Computed values

When W2Ti2N3 [I4/mmm, No. 139] is calculated with SOGGA, the V/N is 10 Å³ per atom.

When SnHf3O8 [Cmmm, No. 65] is calculated with r²SCAN, the V/N is 11 Å³ per atom.

We ran PBEsol on Ti5Co [P4/mmm] and found that its V/N is 15 Å³ per atom.

When Ru2B3 [P63/mmc] (-1% biaxial strain in the (11-20) plane) is calculated with OFR2, the V/N is 9 Å³ per atom. As measured, unstrained Ru2B3 (P63/mmc) has a volume of 9.36 Å³/atom (diffraction).

We ran r²SCAN on Zn2Rh3Y3Mg [Amm2, No. 38] and found that its V/N is 19 Å³ per atom.

When HgS [P3m1, No. 156] is calculated with PBEsol, the V/N is 26 Å³ per atom. In the lab, HgS (F-43m) shows a volume of 25.05 Å³/atom (diffraction).

We ran MACE-MPA-0 (machine-learned potential) on Eu2AgAuAs2 [P-6m2] (+2% uniaxial strain along [1-100]) and found that its V/N is 24 Å³ per atom.

When C2Si3 [Imma, No. 74] (pressure: 1.5 GPa) is calculated with PBEsol, the V/N is 12 Å³ per atom.

We ran OFR2 on Cd3Pb3S2Se4 [P-3m1, No. 164] and found that its V/N is 24 Å³ per atom.

When AuZrSb [Pnma, No. 62] is calculated with PET-MAD-S 1.6 (machine-learned potential), the V/N is 22 Å³ per atom.

We ran PBEsol on Ni4PtCo [Pm, No. 6] and found that its V/N is 11 Å³ per atom.

When UCsF6 [R-3, No. 148] is calculated with PBEsol, the V/N is 20 Å³ per atom. When it is measured, the volume is 19.58 Å³/atom (diffraction).

When SnTa [P63/mmc, No. 194] is calculated with vdW-DF-cx, the V/N is 27 Å³ per atom.

When Sn4SbAs2 [P1] is calculated with PET-OMat-S (machine-learned potential) (remark: doubtful: it relaxed to a cell whose proportions differ from the given one's by over 8%), the V/N is 32 Å³ per atom.

When In4SnSb2Se [C2] is calculated with PET-OMAD-S (machine-learned potential), the V/N is 34 Å³ per atom.

We ran PBEsol on CdNaI3 [R-3, No. 148] (biaxial ε∥ = -2%, (0001) plane) and found that its V/N is 35 Å³ per atom.

When AuAgNa2Te2 [P-6m2, No. 187] is calculated with r²SCAN, the V/N is 27 Å³ per atom.

When PS2 [C2/m, No. 12] is calculated with rev-vdW-DF2, the V/N is 21 Å³ per atom.

When CsLaSTe [R3m] (-1.2% biaxial strain in the (0001) plane) is calculated with N12, the V/N is 36 Å³ per atom.

When CrTa2Ba3O9 [P-3m1, No. 164] is calculated with r²SCAN, the V/N is 13 Å³ per atom.

When Cu2NiCo3 [P4mm, No. 99] (biaxial ε∥ = +0.5%, (001) plane) is calculated with r²SCAN, the V/N is 11 Å³ per atom.

We ran r²SCAN on Zr2VCo2Cu [P-1] and found that its V/N is 14 Å³ per atom.

When MnO [Cm, No. 8] (pressure: 2 GPa) is calculated with PET-OMat-S (machine-learned potential) (remark: doubtful), the V/N is 14 Å³ per atom. In the lab, MnO (Fm-3m) at ambient pressure shows a volume of 10.96 Å³/atom (diffraction).

We ran r²SCAN on SnSiC2 [Pmm2, No. 25] and found that its V/N is 16 Å³ per atom.